| Crystal | Symmetry | Case | Method | Remark | Result | experiment |
|---|---|---|---|---|---|---|
| NbTl3Se4 | I-43m | - | PBE | - | lowest optical phonon at the zone centre (negative if imaginary) 26.80 cm⁻¹; mean electronic relative permittivity 7.711; long-wavelength refractive index (mean over directions) 2.777; birefringence (extraordinary less ordinary index) 0.000 | - |
| ordered W0.75Mo0.25 | P2/m | (100) biaxial strain, ε = -1.6% | PBE | - | density of states within about 0.2 eV of the Fermi level 0.493 states/eV per atom; mean Fermi velocity 7.367 10⁵ m/s; energy relative to the unstrained cell 13.57 meV/atom; mean in-plane stress, positive in tension -8.624 GPa | - |
| HfTi3O8 | Pm | +2% biaxial strain in the (001) plane, other dimensions held | PET-OMAD-S (machine-learned potential) | - | energy relative to the unstrained cell 7.584 meV/atom; mean in-plane stress, positive in tension 3.943 GPa | - |
| InZnScC2 | P-4m2 | - | MACE-MPA-0 (machine-learned potential) | - | energy of formation 0.46 eV per atom | - |
| CuPt-ordered Ga0.5Al0.5As | - | -1.5% [0001] uniaxial strain | PET-OMat-S+D3(BJ) (machine-learned potential) | - | energy relative to the unstrained cell 2.047 meV/atom; uniaxial stress, positive in tension -1.877 GPa | - |
| Mo3SiO4 | Imm2 | - | PBEsol | - | density of states within about 0.2 eV of the Fermi level 0.565 states/eV per atom | - |
| In2BAsSb2 | P3m1 | - | PBE | doubtful | Young's modulus (Hill average) 38.01 GPa; Poisson's ratio (Hill average) 0.370; Vickers hardness (empirical estimate) 2.094 GPa; longitudinal speed of sound in a polycrystal 3.521 km/s; transverse speed of sound in a polycrystal 1.597 km/s; elastic Debye temperature 175.6 K | - |
| Y3Sc4N7 | Cm | - | PBEsol | - | energy of formation -1.94 eV per atom | - |
| IrCoMo | Imma | - | SevenNet-l3i5 (machine-learned potential) | without LO-TO splitting | top optical phonon 369 cm⁻¹ | - |
| ordered RuPtGe0.5Si1.5 | Pm | - | PET-OMat-S (machine-learned potential) | without LO-TO splitting | top optical phonon 421 cm⁻¹ | - |
| ordered Hf0.5Zr0.5GeO4 | I-4m2 | - | PBE | doubtful: it includes the strain energy of another functional's geometry | energy of formation -2.48 eV per atom | - |
| MoTiN | P3m1 | - | PBEsol | - | elastic Debye temperature 619.7 K | - |
| Zn2HgBeTe4 | Pm | - | PBEsol | - | shortest distance from Hg to its first shell of neighbours 2.762 Å; longest distance from Hg to its first shell of neighbours 2.769 Å | - |
| Pt3FeHf2 | R-3m | - | PBE | doubtful: it includes the strain energy of another functional's geometry | energy of formation -0.69 eV per atom | - |
| LiAlPI | P63mc | - | PBEsol | doubtful | density of states within about 0.2 eV of the Fermi level 0.155 states/eV per atom | - |
| CoNiAl2 | P4/mmm | at 12 GPa | r2SCAN | without LO-TO splitting | top optical phonon 433 cm⁻¹ | - |
| InN | P63/mmc | - | rev-vdW-DF2 | - | volume 13.2 Å³ per atom | InN (P63mc): volume = 15.39 Å³/atom (diffraction) |
| TaZr2TiSi4 | Pmm2 | - | PET-OMat-S (machine-learned potential) | - | volume 16.7 Å³ per atom | - |
| Cu8Ag6PtNi | Pm | - | PBEsol | - | volume 13.6 Å³ per atom | - |
| Rb6ClBr5 | C2/m | (100) biaxial strain, ε = -0.5% | HSE06@PBE | - | calculated band gap 5.28 eV | - |
| GaIn2P3 | Imm2 | -0.8% [001] uniaxial strain | rSCAN | - | calculated band gap 1.28 eV | - |
| VTe2 | - | freestanding sheet | PBEsol | - | work function 5.06 eV | - |
| ordered GaSe0.5S0.5 | P63mc | +2% axial strain along [1-100] at fixed cross-section | PBE+D3(BJ) | doubtful | static permittivity 9.6 | - |
| Au3NaS2 | C2/m | - | PET-MAD-S 1.6 (machine-learned potential) | without LO-TO splitting | top optical phonon 359 cm⁻¹ | - |